According to PBE, WMoAl4 (F222) has a mean density of states in a window of roughly ±0.2 eV centred on EF of 0.454 states/eV per atom.

According to PBE, ZnY (Pm-3m, No. 221) (fixed YCu cell) has a mean density of states in a window of roughly ±0.2 eV centred on EF of 1.169 states/eV per atom, an avg. Fermi velocity vF of 2.799 10⁵ m/s, a G_VRH of 36.83 GPa, a VRH Young's modulus of 96.02 GPa, a single-crystal elastic constant C11 of 111.2 GPa and a single-crystal elastic constant C12 of 66.54 GPa. Measurements on unstrained ZnY (Pm-3m) find a C11 of 99.7 GPa (single crystal, single-crystal measurement) and a C12 of 46.5 GPa (single crystal, single-crystal measurement).

At the r²SCAN level, GaIn (Aem2, No. 39) (-1.2% axial strain in the [001] direction) shows a mean density of states in a window of roughly ±0.2 eV centred on EF of 0.217 states/eV per atom, a strain energy of 0.586 meV per atom and a uniaxial stress σ (positive in tension) of -0.643 GPa.

According to LDA, hcp Ir (P63/mmc, No. 194) (at 10 GPa) has a mean density of states in a window of roughly ±0.2 eV centred on EF of 1.085 states/eV per atom.

According to MS2, Al2Ni (P-3m1, No. 164) has a mean density of states in a window of roughly ±0.2 eV centred on EF of 0.402 states/eV per atom.

At the vdW-DF-cx level, BiSbGa2Te6 (Pm, No. 6) (-0.75% axial strain in the [010] direction) shows a mean density of states in a window of roughly ±0.2 eV centred on EF of 0.356 states/eV per atom.

According to PBE, SnGe2Si2 (R3m, No. 160) has a mean density of states in a window of roughly ±0.2 eV centred on EF of 0.161 states/eV per atom.

According to MS2, an isolated sheet of VSSe (remark: doubtful) has a mean density of states in a window of roughly ±0.2 eV centred on EF of 0.826 states/eV per atom.

At the PBE level, MoW2TaN4 (P-3m1, No. 164) (-1.6% biaxial strain parallel to (0001)) shows a mean density of states in a window of roughly ±0.2 eV centred on EF of 0.411 states/eV per atom.

At the PW91 level, ZnB4Sn (Pmmm) shows a mean density of states in a window of roughly ±0.2 eV centred on EF of 0.208 states/eV per atom.

According to revPBE, TaWRu2 (Pmmm) (at 20 GPa) has a mean density of states in a window of roughly ±0.2 eV centred on EF of 0.960 states/eV per atom and an avg. Fermi velocity vF of 4.627 10⁵ m/s.

At the r²SCAN+rVV10 level, NiLaSi (I41md, No. 109) (-1% biaxial strain parallel to (001)) shows a mean density of states in a window of roughly ±0.2 eV centred on EF of 0.697 states/eV per atom.

At the LAK level, NbOTe (Cmmm, No. 65) shows a mean density of states in a window of roughly ±0.2 eV centred on EF of 0.646 states/eV per atom.

At the PBE level, PdCoMn2 (P4/mmm, No. 123) shows a mean density of states in a window of roughly ±0.2 eV centred on EF of 0.483 states/eV per atom, an avg. Fermi velocity vF of 3.200 10⁵ m/s, a spin polarization near EF of 68.83 % and a highest spin magnetic moment among all atomic sites of 3.434 Bohr magnetons.

At the PBEsol level, perovskite-type Rh3GdB (-1.2% axial strain in the [001] direction) shows a mean density of states in a window of roughly ±0.2 eV centred on EF of 0.685 states/eV per atom, a spin polarization near EF of 0.09 %, a highest spin magnetic moment among all atomic sites of 6.806 Bohr magnetons, a strain energy of 2.130 meV per atom and a uniaxial stress σ (positive in tension) of -3.887 GPa.

At the vdW-DF-C09 level, HfZrNi6 (P-6m2) (-0.5% biaxial strain in the (10-10) plane) shows a mean density of states in a window of roughly ±0.2 eV centred on EF of 0.244 states/eV per atom.